VO [P-6m2] by r²SCAN+U+rVV10 → volume per atom 10 Å³ per atom; vs observed: VO (Fm-3m): volume = 8.57 Å³/atom (diffraction)
Sm₂Zn₆Sb₇ [R-3m, no. 166] by DFT-r2SCAN → volume per atom 28 Å³ per atom